Q: What does DFT-HSE06 give for FeRh4 [I4/m, No. 87] (remark: not the ground state; without LO-TO splitting)?
A: The ω_max(Γ) is 239 1/cm.

Task: estimate the HISS result for aluminium orthophosphate (AlPO4) [P2_1, No. 4] ((001)-plane biaxial strain: -1.2%) (remark: without LO-TO splitting).
Answer: ω_max(Γ) 1310 1/cm

Q: What does DFT-PBEsol give for C5Mo2Si3 [R3m, No. 160] ((0001)-plane biaxial strain: -1%) (remark: without LO-TO splitting)?
A: The ω_max(Γ) is 836 1/cm.

Task: estimate the PET-OMat-S (machine-learned potential) result for Al2As3Ga [Pmn2_1, No. 31] (remark: without LO-TO splitting).
Answer: ω_max(Γ) 365 1/cm

Q: What does BLYP give for CuInSc2 [P4/mmm, No. 123] (remark: without LO-TO splitting)?
A: The ω_max(Γ) is 210 1/cm.

Task: estimate the SevenNet-l3i5 (machine-learned potential) result for Au4Cu3 [I4/mmm] (remark: without LO-TO splitting).
Answer: ω_max(Γ) 199 1/cm

Task: estimate the DFT-PBEsol result for BrH4ILi2O2 [Pmm2, No. 25] (uniaxial strain ∥ [001]: -1%) (remark: without LO-TO splitting).
Answer: ω_max(Γ) 3344 1/cm

Q: What does DFT-PBEsol give for CrB-type niobium monoboride ((001)-plane biaxial strain: +0.8%) (remark: without LO-TO splitting)?
A: The ω_max(Γ) is 630 1/cm.

Task: estimate the SevenNet-l3i5 (machine-learned potential) result for HfNY [P-6m2, No. 187] (remark: without LO-TO splitting).
Answer: ω_max(Γ) 300 1/cm

Task: estimate the GFN1-xTB (tight binding) result for ordered GaAs0.8Sb0.2 [Imm2, No. 44] (constrained to the Al5As4Sb lattice) (remark: without LO-TO splitting).
Answer: ω_max(Γ) 289 1/cm

Q: What does DFT-r2SCAN give for Cu3KNa2P2 [R-3m, No. 166] (remark: without LO-TO splitting)?
A: The ω_max(Γ) is 386 1/cm.

Q: What does DFT-PBEsol give for indium monobismuthide (InBi) [P4_2/mnm, No. 136] (remark: without LO-TO splitting)?
A: The ω_max(Γ) is 152 1/cm.

Task: estimate the DFT-PBEsol result for AsAuMg [P6_3mc, No. 186] (remark: without LO-TO splitting).
Answer: ω_max(Γ) 217 1/cm

Q: What does DFT-r2SCAN give for ordered YFe2Si1.5Ge0.5 [Amm2, No. 38] (+2.4% biaxial strain parallel to (001), zero out-of-plane strain) (remark: without LO-TO splitting)?
A: The ω_max(Γ) is 405 1/cm.

Q: What does PBEsol+SOC give for H2K2Se [C2/c, No. 15] (constrained to the K2H2Te lattice) (remark: without LO-TO splitting)?
A: The ω_max(Γ) is 4052 1/cm.

Task: estimate the DFT-HSE06 result for RbS2Y [P6_3/mmc, No. 194] (remark: without LO-TO splitting).
Answer: ω_max(Γ) 315 1/cm

Task: estimate the DFT-r2SCAN result for Ga3P2Sb [Cm] (on the lattice of Ga3As2Sb) (remark: without LO-TO splitting).
Answer: ω_max(Γ) 336 1/cm
In experiments on Ga3P2Sb (alloy, F-43m), the highest zone-centre phonon is 335 cm⁻¹ (film, Raman scattering).

Task: estimate the DFT-r2SCAN result for ordered Pt3Si0.5Ge1.5 [C2/m, No. 12] (uniaxial strain ∥ [100]: +0.8%) (remark: without LO-TO splitting).
Answer: ω_max(Γ) 274 1/cm

Q: What does DFT-r2SCAN give for CaZn2P2 [P-3m1] (+4.5% uniaxial strain along [11-20]) (remark: without LO-TO splitting)?
A: The ω_max(Γ) is 303 1/cm.

Task: estimate the DFT-PBEsol result for NiPRu [P-62m, No. 189] (remark: without LO-TO splitting).
Answer: ω_max(Γ) 425 1/cm

Q: What does DFT-PBEsol give for Gd2CN2O2 [P-3m1] (remark: without LO-TO splitting)?
A: The ω_max(Γ) is 2095 1/cm.

Q: What does DFT-HSE06 give for GaLa2MgN [P4/mmm, No. 123] (remark: without LO-TO splitting)?
A: The ω_max(Γ) is 461 1/cm.

Q: What does DFT-r2SCAN give for AtBa2O6Rb [R-3, No. 148] (remark: without LO-TO splitting)?
A: The ω_max(Γ) is 650 1/cm.

Q: What does DFT-PBEsol give for AsLaRh2Si [I4mm, No. 107] (remark: without LO-TO splitting)?
A: The ω_max(Γ) is 340 1/cm.

Task: estimate the PET-OMat-S (machine-learned potential) result for ordered SnTe0.75Se0.25 [C2, No. 5] (remark: without LO-TO splitting).
Answer: ω_max(Γ) 104 1/cm

Q: What does SevenNet-0 (machine-learned potential) give for ordered Al0.5In1.5O3 [R3, No. 146] (remark: without LO-TO splitting)?
A: The ω_max(Γ) is 597 1/cm.

Q: What does DFT-r2SCAN give for SiC [Imm2] (at 5 GPa) (remark: without LO-TO splitting)?
A: The ω_max(Γ) is 929 1/cm.
Measurements on SiC (3-layer polytype, F-43m) at ambient pressure find a highest zone-centre phonon of 795 cm⁻¹ (Raman).

Task: estimate the DFT-PBEsol result for zinc-blende InP [F-43m] (+2% biaxial strain in the (110) plane, other dimensions held) (remark: without LO-TO splitting).
Answer: ω_max(Γ) 282 1/cm
When unstrained InP (zinc blende (B3), F-43m) is measured, the highest zone-centre phonon is 306.9 cm⁻¹ (confocal micro-Raman).

Task: estimate the DFT-PBEsol result for Br5ClMgPb2 [Cm, No. 8] (remark: without LO-TO splitting).
Answer: ω_max(Γ) 278 1/cm

Q: What does r2SCAN+rVV10 give for C2FeN2S2 [C2/m, No. 12] (uniaxial strain ∥ [100]: -0.75%) (remark: not the ground state; without LO-TO splitting)?
A: The ω_max(Γ) is 2157 1/cm.

Q: What does DFT-PBEsol give for C6MoTa4V [P-3m1, No. 164] (remark: without LO-TO splitting)?
A: The ω_max(Γ) is 696 1/cm.

Task: estimate the PET-OMat-S (machine-learned potential) result for Ge4Pb7Si [P3m1, No. 156] (remark: without LO-TO splitting).
Answer: ω_max(Γ) 294 1/cm